Formula & Space group & Functional & Result & experimental value \\
\hline
pyrochlore La2Hf2O7 & Fd-3m & HSE & calculated least direct gap 5.96 eV; calculated band gap with spin-orbit coupling 5.87 eV; density 7.95 g/cm³; energy above competing phases -66 meV/atom & density = 7.84 g/cm³ (pyrochlore); La2Hf2O7 (pyrochlore, Fd-3m): optical gap = 5.55 eV (film, indirect, annealed at 950 C, transmittance Tauc plot) \\
ScNbO$_4$ & C2/c, No. 15 & HSE & calculated least direct gap 5.14 eV; calculated band gap with spin-orbit coupling 4.99 eV; density 5.11 g/cm³; energy above competing phases 41 meV/atom & ScNbO4 (P2/c): optical gap = 4.8 eV (from a fit with excitons, not a Tauc plot, at room temperature, by diffuse reflectance, on a powder); ScNbO4 (monoclinic wolframite-type, P2/c): band gap = 4.8 eV (powder, UV-vis diffuse reflectance) \\
Gd$_2$OSeF$_2$ & P6$_3$/m, No. 176 & HSE & calculated least direct gap 3.77 eV; calculated band gap with spin-orbit coupling 3.54 eV & - \\
Sn$_2$P$_2$S$_6$ & P2$_1$/c, No. 14 & HSE & calculated least direct gap 2.56 eV; calculated band gap with spin-orbit coupling 2.39 eV & - \\